Calculated properties

Calculations on TeMoSe₆ in P4/mmm, No. 123 with PET-MAD-S 1.6 (machine-learned potential) yield a volume of 34 Å³/atom. Calculations on C15 CaNi2 in Fd-3m (-1.2% biaxial strain in the (001) plane) with PET-OMAD-S (machine-learned potential) yield a volume of 15 Å³/atom. With r²SCAN, we obtain for NbMo in Cmm2, No. 35 a volume of 17 Å³/atom. With PBE, we obtain for CSi₁₁ in Cm, No. 8 a volume of 19 Å³/atom. Calculations on wurtzite GaAs in P6₃mc, No. 186 with r²SCAN yield a volume of 23 Å³/atom. Measurements on GaAs (F-43m) find a volume of 22.59 Å³/atom (diffraction). Calculations on hexagonal Lu₂O₃ (+0.75% biaxial strain in the (0001) plane) with PBEsol yield a volume of 13 Å³/atom. As measured, unstrained Lu2O3 (I213) has a volume of 13.94 Å³/atom (diffraction). Calculations on NaLaHf₂O₆ in I4̄2m, No. 121 with PBE yield a volume of 14 Å³/atom. With PET-OMat-S+D3(BJ) (machine-learned potential), we obtain for NaCl-type MgSe (+0.75% uniaxial strain along [110]) a volume of 20 Å³/atom.